Q: What does MACE-MPA-0 (machine-learned potential) give for NbPtCuAl in F-43m?
A: The volume per atom is 15.2 Å^3/atom.

Task: estimate the PET-OMat-S (machine-learned potential) result for GaAs in I4mm.
Answer: volume per atom 21.1 Å^3/atom
As measured, GaAs (F-43m) has a volume of 22.59 Å³/atom (diffraction).

Q: What does AM05 give for Cu4Sn in I4/m (+1.6% biaxial strain in the (001) plane)?
A: The volume per atom is 13.4 Å^3/atom.

Task: estimate the SevenNet-l3i5 (machine-learned potential) result for SnGe3 in R-3m (+3% uniaxial strain along [11-20]).
Answer: volume per atom 26.8 Å^3/atom